Simulation summary

We ran PBE+D3(BJ) on TiSn₃S₈ (space group #6) (+1.6% equibiaxial strain in (001)) and found that its longest Sn bond length in the first coordination shell is 2.672 angstrom and its perpendicular strain ε⊥ along the (001) normal is -1.413 %.
We ran r²SCAN on rhombohedral BiAlO₃ (space group #161) (-3% equibiaxial strain in (0001)) and found that its electron effective mass is 0.37 m_e.
When PbCaTi₂O₆ (space group #123) is calculated with HSE, the calculated direct band gap is 2.779 eV.
We ran GGA-PBEsol on W₂CSi (space group #166) (under 3 GPa pressure) and found that its average volume per atom is 12.5 Å3/atom.
Measurements on CoSb3 (Im-3) find a density of 7.64 g/cm³ (skutterudite, 298 K, X-ray density) and a = 9.039 Å. When CoSb3 (space group Im-3) is calculated with GGA-PBEsol, the D_calc is 7.768 g cm⁻³, the ⟨dNN⟩ is 2.503 angstrom, the unit-cell edge length a is 8.986 angstrom and the avg. NN distance at the Co site (6 neighbors) is 2.503 angstrom.
We ran GGA-PBE on NiSnN₂ (space group #156) and found that its formation energy is 0.49 eV atom⁻¹.
Measurements on GeS (Pnma) find a volume of 20.48 Å³/atom (diffraction). We ran rev-vdW-DF2 on alpha-GeS and found that its average volume per atom is 20.8 Å3/atom.
When SrInVO₄ (space group #107) (under 2.5 GPa pressure) is calculated with GGA-PBEsol, the mean density of states in a window of roughly ±0.2 eV centred on EF is 0.347 states/eV per atom.
Experimentally, unstrained La2O3 (P-3m1) has an electronic permittivity of 4 (from refractive index squared) and a refractive index of 2.03 (at 589 nm, only one index listed). We ran LDA on La₂O₃ (space group #191) (-2% equibiaxial strain in (0001)) and found that its orientationally averaged electronic relative permittivity εr,∞ is 3.765 and its static refractive index n(0) averaged over directions is 1.940.
We ran LDA on LaYO3 (space group Cm) (remark: doubtful: it includes the strain energy of another functional's geometry) and found that its formation energy is -3.74 eV atom⁻¹.
When TiMo₃S₈ (space group #187) ((0001) plane strained biaxially by -3%, remaining dimensions unchanged) is calculated with r²SCAN+D3(BJ), the E_strained − E_unstrained is 30.66 meV atom⁻¹ and the average in-plane stress (tensile positive) is -9.316 GPa.
We ran PET-MAD-S 1.6+D3(BJ) (machine-learned potential) on InTe (space group #194) ((0001) plane strained biaxially by -3.6%, remaining dimensions unchanged) (remark: without LO-TO splitting) and found that its highest optical phonon frequency at Γ is 223 cm^-1.